Calculated properties

compound & symmetry & system & theory & remark & result & observed \\
\hline
Sb₂Te₃ & P2₁/m & - & MACE-MPA-0+D3(BJ) (machine-learned potential) & doubtful: it relaxed to a cell whose proportions differ from the given one's by over 8% & Voigt–Reuss–Hill shear modulus 10.99 GPa; Hill Young's modulus EH 28.46 GPa; highest Gamma-point phonon wavenumber of the calculated cell 151.5 cm-1; Poisson's ratio νH in the Hill approximation 0.294 & Sb2Te3 (R-3m): shear modulus 18 GPa (polycrystal, 300 K, resonant ultrasound), Young's modulus 45 GPa (polycrystal, 300 K, resonant ultrasound) \\
W₃Se₃S₂Te & Cm & under +4.5% shear between [100] and [010] & GFN1-xTB (tight binding) & doubtful: it relaxed to a cell whose proportions differ from the given one's by over 8% & hole effective mass (harmonic mean over directions) 0.543 m_0; strain energy 9.709 meV per atom; shear stress τ 3.835 GPa & - \\
PbFCl-type GdOCl & - & - & hybrid DFT (HSE06) & - & computed energy band gap 6.0 eV & - \\
CuCo₃Au₃In₃ & P3m1 & - & DFT (PBEsol) & - & heat of formation 0.1 eV per atom & - \\
α-UCdO₄ & - & (0001) plane strained biaxially by +4.5% & DFT (r2SCAN) & - & electron band mass 3.79 m_0 & - \\
La₄AsTe₃ & Cmmm & - & r2SCAN+SOC & - & computed energy band gap 0.0 eV & - \\
NiOF₃ & C2/m & -0.8% strain applied along the [010] axis & r2SCAN+rVV10 & - & maximum distance from F to its first-shell neighbors 2.027 angstrom; mean strain normal to the load axis 0.267 % & - \\
Kr & P6₃/mmc & +2% [1-100] uniaxial strain, lateral dimensions fixed & rVV10 & - & lowest zone-center optical phonon frequency (negative if imaginary) 29.86 cm-1 & - \\
Zr₂PtIr₃Si₄ & P-4m2 & constrained to the Zr₂PtNi₃Si₄ lattice & DFT (PBEsol) & - & D(E) averaged from about 0.2 eV below to about 0.2 eV above EF 0.346 states/eV per atom; Voigt–Reuss–Hill shear modulus 83.33 GPa; Hill Young's modulus EH 231.7 GPa; C11 422.5 GPa; C12 289.8 GPa; C13 320.4 GPa & - \\
CdHg₄Se₂Te₃ & C2/m & P = 6 GPa & DFT (r2SCAN) & - & maximum distance from Cd to its first-shell neighbors 2.856 angstrom; volume change -8.926 % & - \\
AgCu₂In₅ & Cm & - & DFT (r2SCAN) & - & theoretical density 8.147 g/cm3; mean nearest-neighbor separation 2.800 angstrom; a-axis lattice constant 9.380 angstrom; b-axis length 3.160 angstrom; unit-cell parameter c 11.38 angstrom; ∠(a, c) of the conventional cell 102.0 ° & - \\
RbK₄LiAs₂ & R-3m & - & DFT (PBEsol) & - & heat of formation -0.4 eV per atom & - \\
MgCu₂GeSe₄ & I-42m & - & DFT (LDA) & doubtful: the gap is so narrow that the bands may be crossed or inverted & computed energy band gap 0.0 eV & - \\
Mg₄La₂AuAg & Amm2 & - & DFT (r2SCAN) & - & a-axis lattice constant 8.151 angstrom; b-axis length 13.88 angstrom; unit-cell parameter c 10.57 angstrom; theoretical density 5.665 g/cm3; mean nearest-neighbor separation 2.858 angstrom; shortest Ag–neighbor distance in the first coordination shell 2.797 angstrom & - \\
tetragonal AgInSe₂ & - & +2.4% strain applied along the [001] axis & evGW0@r2SCAN & - & threshold energy for strong absorption (10 per micrometer) 2.096 eV; reflectance at 589 nm 25.31 %; refractive index at 589 nm 2.939; absorption index k at 589 nm 0.473; refractive index at 193 nm 2.408; absorption index k at 193 nm 1.639 & unstrained AgInSe2 (chalcopyrite, I-42d): refractive index 2.62 (at 10600 nm) \\
Sc₃GaAl₃N₇ & R3m & - & DFT (PBEsol) & - & heat of formation -1.4 eV per atom & - \\
C₂₂H₁₂S₄ & P-1 & - & r2SCAN+D3(BJ) & doubtful: the cell isn't fully relaxed & hole effective mass (harmonic mean over directions) 3.885 m_0 & - \\
Ta₂MoWSi₂C₆ & Cm & - & DFT (r2SCAN) & - & a-axis lattice constant 17.78 angstrom; b-axis length 3.186 angstrom; unit-cell parameter c 5.515 angstrom; theoretical density 8.605 g/cm3; mean nearest-neighbor separation 1.979 angstrom; ∠(a, c) of the conventional cell 108.0 ° & - \\
MnNi₅Ga₆ & Immm & (001) plane strained biaxially by +1% & PET-OMat-S (machine-learned potential) & not the ground state & V/N 13 Å³ per atom & - \\
HfCl₄ & P2/c & - & DFT (LDA) & - & electron band mass 2.48 m_0 & - \\
Ti₂FeN & R-3m & - & N12 & - & V/N 11 Å³ per atom & - \\
W3ZrS6Te2 & Imm2 & -2% uniaxial strain along [001] & r2SCAN+D3(BJ) & - & a-axis lattice constant 3.353 angstrom; b-axis length 25.98 angstrom; unit-cell parameter c 5.691 angstrom; theoretical density 7.303 g/cm3; mean nearest-neighbor separation 2.467 angstrom; shortest Te–neighbor distance in the first coordination shell 2.714 angstrom & - \\
C14 TiCr2 & P63/mmc & -3% biaxial strain in the (0001) plane & PET-OMat-S (machine-learned potential) & - & strain energy 21.92 meV per atom; average in-plane stress (σxx + σyy)/2 (tensile > 0) -9.259 GPa & - \\
CIn4Cl6O & R3m & - & DFT (LDA) & - & electron band mass 0.98 m_0 & - \\
SrNiPdSi & P-6m2 & - & WC & - & D(E) averaged from about 0.2 eV below to about 0.2 eV above EF 0.549 states/eV per atom; relative total energy (R3m phase taken as zero) -1.93 meV per atom & - \\
CuHg₂InS₄ & Cm & (100) plane strained biaxially by -2.4% & DFT (PBEsol) & - & V/N 22 Å³ per atom & - \\
In₃AlP₂Sb₂ & Cm & - & DFT (r2SCAN) & - & electron band mass 0.07 m_0 & - \\
Ag₂CuIn₂ & I4mm & - & DFT (PBEsol) & - & heat of formation 0.1 eV per atom & - \\
NbRu2In & Fm-3m & - & DFT (PBEsol) & - & computed energy band gap 0.0 eV & - \\
Li₈SnGeO₈ & Amm2 & under +1.5% shear between [010] and [001] & DFT (r2SCAN) & - & threshold energy for strong absorption (10 per micrometer) 4.602 eV; reflectance at 589 nm 7.712 %; refractive index at 589 nm 1.769; absorption index k at 589 nm 0.000; refractive index at 193 nm 1.905; absorption index k at 193 nm 0.315 & - \\
CsRb₃P₂Br₁₀ & Pmm2 & P = 1 GPa & hybrid DFT (HSE06) & doubtful & electron band mass 0.57 m_0 & - \\
Ba₂YAgO₄ & P4/mmm & P = 5 GPa & hybrid DFT (HSE06) & - & V/N 19 Å³ per atom & - \\